Calculated properties

NiRh3AlSi3 (P2_1, no. 4); r2SCAN; energy of formation -0.8 eV/atom
K5CoO2Se (P4/mmm, no. 123); r2SCAN+rVV10; volume 27 Å³/atom
Mg2MnH7 (Imm2, no. 44); r2SCAN; density 2.55 g/cm³; energy above competing phases 38 meV/atom; cohesive energy 2.48 eV/atom
ZrNbOs2 (Fm-3m, no. 225); r2SCAN; net moment 0.0 μB/atom
tetragonal PbVO3; r2SCAN+U+rVV10; density 7.69 g/cm³; energy above competing phases 1 meV/atom
BaZn2Sb2 (Pnma, no. 62); PBE; density 5.97 g/cm³; energy above competing phases -48 meV/atom; cohesive energy 2.44 eV/atom; states at Fermi level 0.037 per eV per atom
ThNiAl2 (Cmcm); r2SCAN; calculated band gap 0.0 eV
Rb2TaBr4F2 (C2/m, no. 12); r2SCAN+rVV10; spin polarisation of a current along its best direction 0.0 %; largest altermagnetic splitting 0.00 eV; mean altermagnetic splitting 0.000 eV
BaGeO2 (Cc, no. 9); r2SCAN; density 5.33 g/cm³; cohesive energy 5.04 eV/atom
K2FeIO6 (P-3m1); r2SCAN; volume 13 Å³/atom
silver orthovanadate (I-42m, no. 121); an optimally tuned hybrid (PBE-based); tuned share of exact exchange at short range 35.4 %; spread of the Wannier function that it's tuned on 3.16 Å²
Cu2SiSe3 (Cc, no. 9); r2SCAN+D3; volume 20 Å³/atom
Li2BaMg(PO4)2 (P-3, no. 147); r2SCAN; energy of formation -2.9 eV/atom
AlSO2Cl3 (P-1, no. 2); r2SCAN+D4; calculated band gap 4.4 eV
α-TiNBr (Pmmn); r2SCAN+D3; net moment 0.0 μB/atom
LaCrO3 (Pnma); HSE06; volume 12 Å³/atom; vs experiment: volume = 11.76 Å³/atom (293 K, diffraction)
Ga2AlTe3 (C2/m, no. 12); HSE06; calculated least direct gap 2.01 eV
sodium ferrate(IV) (P-1, no. 2); r2SCAN; density 2.98 g/cm³; energy above competing phases -40 meV/atom; cohesive energy 3.89 eV/atom
nickel dioxide (P4_2/mnm, no. 136), spin-paired calculation; r2SCAN+rVV10; density 5.84 g/cm³; cohesive energy 4.36 eV/atom; states at Fermi level 0.842 per eV per atom
RhSbSe3 (Pnma, no. 62); r2SCAN+rVV10; volume 23 Å³/atom
LaBi2O4I (P4/mmm, no. 123); HSE06+D3; calculated least direct gap 2.71 eV; density 8.38 g/cm³; energy above competing phases -87 meV/atom
lithium thioantimonate (P-43m, no. 215); HSE06; energy of formation -0.9 eV/atom
HoZrS2 (R-3m); PBE; bulk modulus 115 GPa
CoCrO(PO4) (C2/c, no. 15), element: Cr; PBEsol+U+V (U and V by linear response); largest moment of an atom by PBEsol+U+V 2.62 μB